First-principles data

crystal  space group  system  functional  remark  result  observed
PbGe2Se3  P-3m1  +0.8% biaxial strain in the (0001) plane  GGA-PBE  -  strain normal to the (0001) plane -0.675 %  -
KTiSSe  Pmm2  -  GGA-PBE  -  magnetic moment 0.25 μB/atom  -
GeBiSb3S7  P3m1  -  rev-vdW-DF2  -  formation energy -0.38 eV/atom  -
Al2TaNbO8  Cm  -  MACE-MPA-0+D3(BJ) (machine-learned potential)  -  bulk modulus 173 GPa  -
ordered W0.5Mo0.5Si2  Cmmm  -1.5% biaxial strain in the (100) plane  DFT-LDA  -  density of states within about 0.2 eV of the Fermi level 0.076 states/eV per atom; energy relative to the unstrained cell 11.64 meV/atom; mean in-plane stress, positive in tension -9.800 GPa  -
TiNbO4  Pmma  -  SCAN  doubtful: the average over energy may be far from the value at the Fermi level itself, and can even change the other way  density of states within about 0.4 eV of the Fermi level 0.595 states/eV per atom  -
ordered GaSe0.5S0.5  P6_3mc  -1% biaxial strain in the (0001) plane  PBE+D3(BJ)  -  volume 22.6 Å³/atom  -
Sr2TiCrO6  P4/mmm  -  SevenNet-0 (machine-learned potential)  -  bulk modulus 150 GPa  -
ordered CoGe0.5Si0.5  P2_1  -  PET-OMat-S (machine-learned potential)  -  volume 11.7 Å³/atom  -
IrAsS  Pmn21  -  HSE06@PBE  -  calculated smallest direct gap 2.260 eV  -
NbSbCl  P3m1  -  DFT-LDA  -  density of states within about 0.2 eV of the Fermi level 0.544 states/eV per atom; mean Fermi velocity 4.163 10⁵ m/s  -
SrTiNi2Bi2  R3m  -1.6% biaxial strain in the (0001) plane  MACE-MPA-0 (machine-learned potential)  -  energy relative to the unstrained cell 4.505 meV/atom; mean in-plane stress, positive in tension -1.950 GPa  -
Fe4CoPd2Ni  R3m  -  EAM (force field)  -  lowest optical phonon at the zone centre (negative if imaginary) 110.3 cm⁻¹  -
TiO2(B)  -  -  SevenNet-0 (machine-learned potential)  -  volume 12.2 Å³/atom  TiO2 (P42/mnm): volume 10.38 Å³/atom (diffraction)
MgFe2O4  Fd-3m  -  rigid-ion Morse (force field)  not the ground state  volume 10.3 Å³/atom  volume 10.43 Å³/atom (diffraction)
Mg2AsI  R3m  +3% uniaxial strain along [11-20]  GGA-PBEsol  without LO-TO splitting  highest zone-center phonon 342 cm-1  -